Simulation summary

- CoTi2Te4 (C2/m, no. 12): PBEsol elastic Debye temperature θD 306.9 K
- TiNbAs (P4/nmm, no. 129): r²SCAN mean density of states in a window of roughly ±0.2 eV centred on EF 0.611 states/eV per atom
- GaAl4P2As3 (R3m, no. 160): PBEsol C13 40.20 GPa, C33 152.0 GPa, C44 37.44 GPa, isotropic Poisson ratio (VRH) 0.267, Vickers hardness (empirical model) 6.447 GPa, polycrystalline longitudinal sound velocity 6.170 km/s
- ZrV2N (Cmmm, no. 65), under 5 GPa: PBEsol+DMFT largest paramagnetic-state d-shell local moment at long times 0.254 μB, largest instantaneous d-electron local moment 1.838 μB, mass enhancement factor 1.262
- LaLiIn (P63/mmc, no. 194): PET-MAD-S 1.6 (machine-learned potential) heat of formation -0.46 eV atom⁻¹
- MnAu8Cu2 (C2/m, no. 12), +1.5% (100) biaxial strain: HSE06 mean density of states in a window of roughly ±0.4 eV centred on EF 0.244 states/eV per atom, spin polarization near the Fermi level -1.60 %, highest spin moment of any atom 4.489 μB
- ZrSe3 (P21/m), +3% biaxial strain in the (001) plane, other dimensions held: HSE06+D3(BJ) theoretical minimum direct band gap 1.593 eV
- wurtzite InN (P63mc, no. 186), +0.75% (0001) biaxial strain: r²SCAN relative change in the (0001) interplanar spacing -0.596 %
- VCo7 (P-6m2, no. 187): SevenNet-l3i5 (machine-learned potential) C44 61.16 GPa, isotropic Poisson ratio (VRH) 0.310, polycrystalline longitudinal sound velocity 5.353 km/s, vt (polycrystal) 2.806 km/s, elastic Debye temperature θD 422.5 K
- Ti2CrCoPt2Al2 (Pmmm, no. 47), +1.5% [100] uniaxial strain, lateral dimensions fixed: PET-OMat-S (machine-learned potential) strain energy Es 2.775 meV atom⁻¹, longitudinal stress in uniaxial tension (+) or compression (−) 4.154 GPa
- TaMoN2 (Pmm2), Pmm2 order with 17% unlike pairs: rev-vdW-DF2 mean density of states in a window of roughly ±0.4 eV centred on EF 0.354 states/eV per atom
- Sn5C (Fmmm): PET-OMAD-S (machine-learned potential) heat of formation 0.69 eV atom⁻¹
- In2CF2 (P-3m1): B1WC theoretical minimum direct band gap 0.400 eV
- WTa5Al2 (P-4m2, no. 115): PBEsol mean atomic volume 16.7 Å³ per atom
- ordered SnSe1.5Te0.5 (P3m1, no. 156): r2SCAN+rVV10 mean atomic volume 27.1 Å³ per atom
- Ga3PAsSb (P3m1, no. 156), P3m1 ordering, 25% unlike pairs: PET-MAD-S 1.6 (machine-learned potential) mean atomic volume 23.9 Å³ per atom
- Ba2IrScO6 (P4/mmm), P4/mmm order with 67% unlike pairs: r²SCAN mean density of states in a window of roughly ±0.4 eV centred on EF 0.286 states/eV per atom, highest spin moment of any atom 1.094 μB, relative energy vs. Fm-3m ordering 54.88 meV atom⁻¹
- NaAc2OsSe6 (Fm-3m, no. 225): r²SCAN unit cell dimension a 10.07 angstrom, calculated density 7.415 g/cc, ⟨dNN⟩ 2.680 angstrom
- TaTiVWS8 (P2/m, no. 10): HSE06+D3(BJ) theoretical energy gap 0.00 eV
- CaCdAl4Ge2 (R-3m, no. 166): PET-OMat-S (machine-learned potential) G_VRH 18.23 GPa, VRH-averaged elastic modulus E 48.67 GPa, C11 79.17 GPa, C12 36.43 GPa, C13 38.63 GPa, C33 59.80 GPa
- Ti3Pd2PtIn3 (P-62m, no. 189): PBEsol mean atomic volume 17.2 Å³ per atom
- Cu2FeSnS4 (I-42m, no. 121): WC (remark: not the ground state; doubtful: it includes the strain energy of another functional's geometry) heat of formation -0.36 eV atom⁻¹; vs experiment: formation enthalpy = -417.3 kJ/mol (298.15 K, calorimetry of reaction from binary sulfides)
- C10H7N3 (P-1, no. 2), +1.2% (010) biaxial strain: rVV10 theoretical energy gap 2.15 eV
- In3Ga4P3As4 (R3m, no. 160): HSE06 theoretical minimum direct band gap 0.720 eV